According to HSE12s, PtTa (101) (space group P4/mmm) (film 9.2 angstroms in thickness) has a density of states within about 0.2 eV of the Fermi energy of 0.648 states/eV per atom. According to LDA, rock-salt CaSe has an atomic volume of 24.4 Å3/atom. According to HSE06, MgCd2HgTe4 (space group R3m) has a theoretical direct band gap of 1.079 eV. At the PBEsol level, AgF2 (010) (space group Pbcn) (film 5.3 angstroms in thickness) shows a theoretical direct band gap of 0.331 eV. Experimentally, bulk AgF2 (alpha-AgF2, Pbca) has a band gap of 2.2 eV (ceramic, spectroscopic ellipsometry).